Simulation summary

zinc-blende InP, under biaxial strain of +0.75% in the (001) plane by GLLB-SC -> theoretical smallest direct gap 1.348 eV [experiment: unstrained InP (F-43m): band gap 1.34 eV (298 K)]
cubic ZnS, uniaxial strain ε = -2.4% along [111] by hybrid DFT (HSE06) -> theoretical smallest direct gap 3.403 eV [experiment: unstrained ZnS (sphalerite, F-43m): band gap 3.6 eV (at Γ)]
Ga₂AlPAs₂ (I4̄m2) by GW (G0W0 from PBE) -> theoretical smallest direct gap 2.096 eV
ZrSiO4 (I41/amd), at 20 GPa by DFT-PBE -> theoretical smallest direct gap 5.388 eV
Mg2Si (Fm-3m), +3% uniaxial strain along [001], other dimensions held by r2SCAN+rVV10 -> theoretical smallest direct gap 2.228 eV [experiment: unstrained Mg2Si (Fm-3m): smallest direct gap 2.17 eV (roughly, at 77 K, by reflectivity)]
NaNGeO (R3m) by MS2 -> theoretical smallest direct gap 0.846 eV
AlBN₂ (R3m), under biaxial strain of -1.6% in the (0001) plane by DFT (LDA) -> theoretical smallest direct gap 3.765 eV
ZnAl2Se4 (I-4) by HSE06@PBE -> theoretical smallest direct gap 3.218 eV [experiment: band gap 3.5 eV (single crystal, 298 K)]
RbO₃Br (R3m), under biaxial strain of -0.5% in the (0001) plane by HSE06@PBE -> theoretical smallest direct gap 5.224 eV
CuAu-ordered GaAlN₂, under biaxial strain of -1% in the (001) plane by DFT-PBE -> theoretical smallest direct gap 2.955 eV
rock-salt KCl (Fm3̄m), pressurized to 4 GPa by DFT-PBEsol -> theoretical smallest direct gap 5.622 eV [experiment: KCl (NaCl structure, Fm-3m) at ambient pressure: band gap 8.5 eV (approximate value)]
hafnium platinum silicide (HfPtSi) (F4̄3m) by hybrid DFT (HSE06) -> theoretical smallest direct gap 2.847 eV
YTlSe2 (R-3m) by hybrid DFT (HSE06) -> theoretical smallest direct gap 2.622 eV
gallium aluminum nitride (Ga₂AlN₃) (P3̄m1) by hybrid DFT (HSE06) -> theoretical smallest direct gap 4.063 eV [experiment: Ga2AlN3 (alloy, P63mc): band gap 4.09 eV (film, photoluminescence peak)]
strontium magnesium arsenide (SrMg₂As₂) (P3̄m1) by TASK -> theoretical smallest direct gap 3.387 eV
wurtzite SiGe (P6₃mc) by GW (G0W0 from PBE) -> theoretical smallest direct gap 1.087 eV
BeTe (F-43m), at 6 GPa by hybrid DFT (HSE06) -> theoretical smallest direct gap 4.388 eV [experiment: BeTe (F-43m) at ambient pressure: smallest direct gap 4.2 eV]
half-Heusler TiNiSi, uniaxial strain ε = -1.2% along [001] by hybrid DFT (HSE06) -> theoretical smallest direct gap 1.733 eV
barium magnesium antimonide (BaMg₂Sb₂) (P3̄m1), under biaxial strain of -1.6% in the (0001) plane by HSE06@PBE -> theoretical smallest direct gap 2.121 eV
B1 SrS, [001], [110] shear strain component = +4.5% by DFT-PBE -> theoretical smallest direct gap 2.868 eV [experiment: unstrained SrS (NaCl type, Fm-3m): smallest direct gap 4.83 eV (single crystal, 2 K, direct gap at X point)]
aluminum hydride (AlH₃) (R3̄c), pressurized to 6 GPa by DFT-PBEsol -> theoretical smallest direct gap 3.001 eV [experiment: AlH3 (R-3c) at ambient pressure: optical gap 3.72 eV (powder, UV-vis diffuse reflectance absorption edge)]
fluorite CdF₂ (Fm3̄m), using the HgF₂ cell parameters by HSEsol -> theoretical smallest direct gap 5.376 eV [experiment: unstrained CdF2 (Fm-3m): smallest direct gap 8.7 eV]
zinc-blende GaAs (F-43m), -4.5% biaxial strain in the (111) plane by r2SCANh -> theoretical smallest direct gap 1.540 eV [experiment: unstrained GaAs (F-43m): band gap 1.43 eV (bulk)]
ceria (CeO₂) (Fm3̄m), uniaxial strain ε = +2% along [111] by hybrid DFT (HSE06) -> theoretical smallest direct gap 3.719 eV [experiment: unstrained CeO2 (fluorite, Fm-3m): smallest direct gap 3.37 eV (powder, diffuse reflectance)]